With r2SCAN, we obtain for MgHg2Te3 (space group I-4m2) (remark: without LO-TO splitting) a highest zone-center phonon frequency of 255 cm-1.
Calculations on Mo1 Nb1 Pd1 (space group P4/nmm) (+2% equibiaxial strain in (001), other strain components zero) with CHGNet 0.3.0 (machine-learned potential) (remark: without LO-TO splitting) yield a highest zone-center phonon frequency of 128 cm-1.
With PBEsol, we obtain for Rh3 Ta1 Ti2 (space group P4/mmm) (remark: without LO-TO splitting) a highest zone-center phonon frequency of 283 cm-1.
Calculations on In2 S1 (space group P-3m1) with PET-OMAD-S (machine-learned potential) (remark: without LO-TO splitting) yield a highest zone-center phonon frequency of 156 cm-1.
Calculations on In6 O12 W1 (space group R-3) (uniaxially strained by -3.6% along [0001]) with r2SCAN (remark: without LO-TO splitting) yield a highest zone-center phonon frequency of 848 cm-1.
Calculations on Ag2 Cu1 (space group I4/mcm) with PET-OMAD-S (machine-learned potential) (remark: without LO-TO splitting) yield a highest zone-center phonon frequency of 287 cm-1.
With PET-OMat-S (machine-learned potential), we obtain for Cu1 Mg4 Pt1 (space group I422) (remark: without LO-TO splitting) a highest zone-center phonon frequency of 273 cm-1.
With HSE06, we obtain for In1 La1 Sr1 Zn3 (space group P3m1) (remark: without LO-TO splitting) a highest zone-center phonon frequency of 171 cm-1.
Experiment gives TaNO (P21/c) a highest zone-centre phonon of 835 cm⁻¹ (powder, Raman at ambient conditions). With r2SCAN, we obtain for TaNO (space group I41md) (remark: without LO-TO splitting) a highest zone-center phonon frequency of 797 cm-1.
Calculations on Pd2Mg3 (space group P-3m1) with SG4 (remark: without LO-TO splitting) yield a highest zone-center phonon frequency of 292 cm-1.
Calculations on Co1 Ir1 La1 V2 (space group Cmcm) (in the LaTi2CoIr lattice) with MACE-MPA-0 (machine-learned potential) (remark: without LO-TO splitting) yield a highest zone-center phonon frequency of 224 cm-1.
Calculations on Rb2AuAgSe2 (space group C2/m) with PET-OMAD-S (machine-learned potential) (remark: without LO-TO splitting) yield a highest zone-center phonon frequency of 260 cm-1.